formula	symmetry	system	functional	remark	result	lab value
CoMnSi2Tb	I-4m2, No. 119	-	PBEsol	-	V/N 14.6 Å3/atom	-
Na2In2OSe3	C2	-	HSE06	-	formation energy from the elements -1.08 eV per atom	-
MoP4	C2/m, No. 12	-	HISS	-	average DOS within approximately ±0.2 eV of the Fermi level 0.153 states/eV per atom	-
stannite Cu2Se4SnZn	-	+2% isotropic strain within the (110) plane	PBEsol	without LO-TO splitting	highest optical phonon frequency at Γ 217 cm^-1	unstrained Cu2Se4SnZn (I-4): highest zone-centre phonon = 236 cm⁻¹ (powder, Raman)
RuAuSn4	P4/mmm	-	GAM	-	V/N 24.4 Å3/atom	-
Pt2Se6Sn	C2/m, No. 12	-	HISS+SOC	-	calculated direct gap Eg,dir 1.485 eV	-
AgGeS2Se	C2/m, No. 12	+3% (001) biaxial strain, out-of-plane dimension fixed	rVV10	-	lowest optical phonon frequency at Γ (imaginary shown as negative) 28.88 cm^-1	-
Ta3B4	Immm	-	PET-OMAD-S (machine-learned potential)	-	formation energy from the elements -0.83 eV per atom	-